Calculated properties

formula, symmetry, case, measured, method, remark, result
GaAl3PAs3, R3m, "neutral Al-on-As antisite (next to 3 Al and 1 Ga), 32-atom cell, from the pure elements", -, PBEsol+D3, doubtful: it includes the strain energy of another functional's geometry, ΔEf 3.08 eV
theta-Al2Cu, -, "(100) facet, 11.9 Å film", -, EAM (force field), -, surface energy γ 1.10 J m⁻²
Ta2Nb2CN3, No. 156, "neutral N-on-C antisite defect, 32-atom cell, from the pure elements", -, PET-OMAD-S (machine-learned potential), -, ΔEf -1.34 eV
BiSb3Sn4O14, No. 166, -, -, PBE0@PBE, -, computed energy gap 3.76 eV
beta-LiGaO2, -, "(100) facet, 10.8 Å film", -, PBEsol, -, average nearest-neighbor distance 1.825 Å; vertical distance between the film's topmost and bottommost nuclei 9.023 Å; minimum atomic pair distance r_min 1.762 Å
PdNi5 intermetallic, -, "(100) film, about 8 Å thick ({110} on the underlying cubic axes), with Pt for the outermost Ni", -, PBE, -, DOS near EF (about ±0.2 eV) 1.464 states/eV per atom; spin polarisation in the vicinity of the Fermi level -59.08 %; maximum site-projected spin moment 0.803 μ_B
orthorhombic GeSe, -, "sheet, 1 layer", "GeSe (Pnma): band gap = 1.26 eV (nanostructure, 4 layers, diffuse reflectance)", RPBE, -, computed energy gap 1.13 eV
C15b Laves phase MgCu4Sn, -, "Bi-for-Sn substitution, 1 in 4", -, PET-OMAD-S (machine-learned potential), -, substitution energy E_sub 0.64 eV
hafnium molybdenum silicide (HfMo2Si6), No. 21, "(001) facet, 19.5 Å film", -, r2SCAN, -, DOS near EF (about ±0.2 eV) 0.332 states/eV per atom
rubidium tin fluoride (Rb2SnF6), No. 164, "(11-20) facet, 9.3 Å film", -, PW91, -, computed energy gap 4.36 eV
corundum-type In2O3, No. 167, "(0001) facet, 9.7 Å film", In2O3 (Ia-3): electron affinity = 4.5 eV, LDA, -, conduction band minimum below the vacuum level 5.64 eV
RbAuO, I4/mmm, "(110) surface, 14.0 Å film", -, HSE06@PBE, -, computed direct band gap 2.914 eV